First-principles data

When Ge_Sn in kesterite-type CZTSe (substitution level 1/4) is calculated with r²SCANh (remark: doubtful), the computed widest gap near the Fermi level is 0.692 eV. When undoped Cu2ZnSnSe4 (I-4) is measured, the band gap is 1.0 eV.

We ran r²SCAN+rVV10 on a (010)-oriented surface of monoclinic Ge3SSeTe [Cm] (7.9 Å thin film) and found that its electron affinity is 4.07 eV.

When V_Al^{0} in cubic AlB3N4 [P-43m] (64-atom simulation cell) is calculated with DFT (LDA), the net spin moment of the cell is 3 μB and the largest spin moment on one atom is 0.395 μB.

When Si_O (site 5 of 5) in monoclinic yttrium oxyorthogermanate [C2/c] (substitution level 1/20) is calculated with GW (G₀W₀@r²SCAN) (remark: doubtful), the computed widest gap near the Fermi level is 2.623 eV.

We ran DFT-PBEsol on VNi [P4/nmm] and found that its volume is 11.6 Å³/atom.

We ran WC on a (010)-oriented surface of orthorhombic tellurium [P2_12_12_1] (4.2 Å thin film) and found that its computed smallest direct gap is 0.877 eV. Experimentally, bulk Te (P3221) has a band gap of 0.33 eV (single crystal, 10 K, absorption edge fitted with exciton theory).

We ran HISS on monoclinic Mn-Co-Pd-Au compound MnCoPdAu6 [Cm] and found that its computed band gap is 0.00 eV.

We ran DFT (r2SCAN) on Ca_Na (site 2 of 2) in rhombohedral ClF6Na3Sn2 [R-3c] (substitution level 1/6) and found that its substitution energy is -1.16 eV.

When AgZn4 [Immm] is calculated with PET-OMat-S (machine-learned potential), the lowest optical phonon at the zone centre (negative if imaginary) is 63.00 cm⁻¹.

We ran PET-OMat-S (machine-learned potential) on V_Hf^{0} in tetragonal Hf-Ga-Al compound HfGaAl2 [I4/mmm] (36-atom cell, chemical potentials of the pure elements) and found that its defect formation energy is 2.52 eV.

When the (110) surface of TaNbNi [Fmmm] (6.3 Å film) is calculated with DFT-PBEsol, the work function is 4.31 eV.

We ran DFT-PBEsol on tetragonal Ti-Co-Cu compound Ti4CoCu3 [I4mm] and found that its bulk modulus is 152 GPa.

We ran DFT (LDA) on a (111)-oriented surface of cubic Ca-Rh compound Ca8Rh [Fm-3m] (19.1 Å thin film) and found that its work function is 2.88 eV.

When monoclinic Ag2Bi3NaS8Zr [C2/m] is calculated with hybrid DFT (HSE06), the hole mass (harmonic mean over directions) is 0.257 m_e and the energy of mixing from Ag3Bi3ZrS8 and Na3Bi3ZrS8 in the R-3m structure is 2.758 meV/atom.

We ran hybrid DFT (HSE06) on tetragonal Zr-Ti-Cu-Ag compound Zr2Ti2CuAg [P4mm] and found that its transverse speed of sound in a polycrystal is 2.628 km/s and its elastic Debye temperature is 332.4 K.

We ran vdW-DF-cx on BaCu2Si [Pmmn] and found that its density of states within about 0.2 eV of the Fermi level is 0.395 states/eV per atom.

When La_i^{0} in orthorhombic La2OS2 [Ibam] (30-atom simulation cell) is calculated with SCAN+rVV10, the computed widest gap near the Fermi level is 1.460 eV and the computed gap between filled and empty levels is 0.000 eV.

We ran PET-OMAD-S (machine-learned potential) on V_Pt^{0} in hexagonal Nb-Pt-Cu compound NbPtCu [P-6m2] (36-atom cell, chemical potentials of the pure elements) and found that its defect formation energy is 2.23 eV.

We ran SOGGA11 on Sr2Sb2O7 [Cmc21] (remark: doubtful: it includes the strain energy of another functional's geometry) and found that its energy of formation is -1.64 eV/atom.

When V_Te^{0} (site 4 of 5) in trigonal BiGe2InTe5 [P3m1] (36-atom simulation cell) is calculated with r²SCAN+rVV10, the density of states within about 0.4 eV of the Fermi level is 0.272 states/eV per atom.

We ran DFT-PBEsol on V_S^{0} in rhombohedral Mn3Sn2S2 (manganese tin sulfide) [R-3m] (28-atom simulation cell) and found that its computed gap between filled and empty levels is 0.000 eV.

We ran hybrid DFT (HSE06) on hexagonal CaRh3Ge2 (calcium rhodium germanide) [P6/mmm] and found that its bulk modulus is 152 GPa.

When a 2D form of rhombohedral zinc telluride [R-3m] (3-layer slab) is calculated with rVV10, the mean electron mass is 0.07 m_e.

We ran rSCAN on monoclinic F4O2OsRb2 [C2/m] and found that its computed band gap is 1.71 eV.

When Ir_Pt in tetragonal Pt-Al compound PtAl5 [I4/mcm] (substitution level 1/4) is calculated with hybrid DFT (HSE06) (remark: doubtful), the density of states within about 0.4 eV of the Fermi level is 0.193 states/eV per atom.

We ran hybrid DFT (HSE06) on tetragonal C3Si7 [I-4m2] and found that its density of states within about 0.4 eV of the Fermi level is 0.065 states/eV per atom.

We ran DFT (r2SCAN) on Sn substituting for Sb (3-fold site) in BaSb3 [C2/m] (1 in 24) and found that its density of states within about 0.4 eV of the Fermi level is 0.155 states/eV per atom.

When a 2D form of tin arsenide is calculated with DFT (r2SCAN), the electron affinity is 4.10 eV.

We ran DFT (r2SCAN) on the (100) surface of Nb5V [C2/m] (14.5 Å film) and found that its density of states within about 0.2 eV of the Fermi level is 1.179 states/eV per atom.

We ran DFT (r2SCAN) on Ta3Fe7CoSn [R3m] and found that its density of states within about 0.4 eV of the Fermi level is 0.833 states/eV per atom, its spin polarisation near the Fermi level is 2.88 % and its largest spin moment on one atom is 2.343 μB.

When Rh_Si^{0} in rhombohedral Zr2Rh3Si (zirconium rhodium silicide) [R-3m] (24-atom simulation cell) is calculated with WC, the density of states within about 0.4 eV of the Fermi level is 0.700 states/eV per atom.

We ran HISS on the (11-20) surface of NaYSSe [R3m] (6.0 Å film) and found that its computed smallest direct gap is 2.850 eV.